First-principles data

Calculations on beta-Ge3N4 (space group P63/m) (-3.6% biaxial strain in the (0001) plane) with r2SCAN yield a volume of 12 Å³ per atom.

Calculations on rock-salt YN (space group Fm-3m) with PBEsol yield a shear modulus (Hill average) of 129.0 GPa, a Young's modulus (Hill average) of 309.3 GPa, an elastic constant C11 of 348.6 GPa, an elastic constant C12 of 82.55 GPa and an elastic constant C44 of 126.4 GPa.

Calculations on HfTiGe2 (space group R-3m) with PBE yield a formation energy of -0.5 eV per atom.

Calculations on fluorite-type SnO2 with r2SCAN yield a shear modulus (Hill average) of 68.28 GPa, a Young's modulus (Hill average) of 186.2 GPa, an elastic constant C11 of 553.4 GPa, an elastic constant C12 of 63.74 GPa and an elastic constant C44 of 17.64 GPa. Experimentally, SnO2 (P42/mnm) has a shear modulus of 101.8 GPa (single crystal, average of measured elastic constants) and a Young's modulus of 263 GPa (298 K).

Calculations on Sn2Si4C3Ge3 (space group P3m1) (under uniaxial strain of +1.6% in the [1-100] direction) with rev-vdW-DF2 yield a mean transverse strain of -0.286 %.

With PBEsol, we obtain for MnCoNiSi (space group F-43m) a calculated band gap of 0.0 eV.

With MACE-MPA-0 (machine-learned potential), we obtain for IrPd2NiGe2 (space group P-4m2) (under uniaxial strain of +1.2% in the [100] direction) a volume of 15 Å³ per atom.

Calculations on BaPd2P2 (space group P4/mmm) (at 2 GPa) with PBE yield a lowest optical phonon at the zone centre (negative if imaginary) of 87.22 cm⁻¹.

With PET-MAD-S 1.6 (machine-learned potential), we obtain for a nanosheet of As2S3 (uniaxial strain of +1% in the sheet plane, transverse to the shortest primitive vector) (remark: doubtful: it relaxed to a cell whose proportions differ from the given one's by over 8%) an energy relative to the unstrained cell of 0.413 meV/atom and a uniaxial stress, positive in tension of 0.229 N/m.

With PBE+D3(BJ), we obtain for α-Sn (space group Fd-3m) (under uniaxial strain of -0.8% in the [001] direction) (remark: without LO-TO splitting) a highest zone-center phonon of 182 cm⁻¹. In experiments on Sn (diamond cubic (alpha-Sn), Fd-3m), the highest zone-centre phonon is 198 cm⁻¹ (film, 300 K, Raman spectroscopy).

With PET-OMat-S (machine-learned potential), we obtain for Sr2HfTiO6 (space group P4/mmm) (+1% [100] uniaxial strain, lateral dimensions fixed) an energy relative to the unstrained cell of 1.231 meV/atom and a uniaxial stress, positive in tension of 2.923 GPa.

Calculations on PdCoGaAl (space group P4mm) with LAK yield a magnetic moment of 0.3 μB per atom.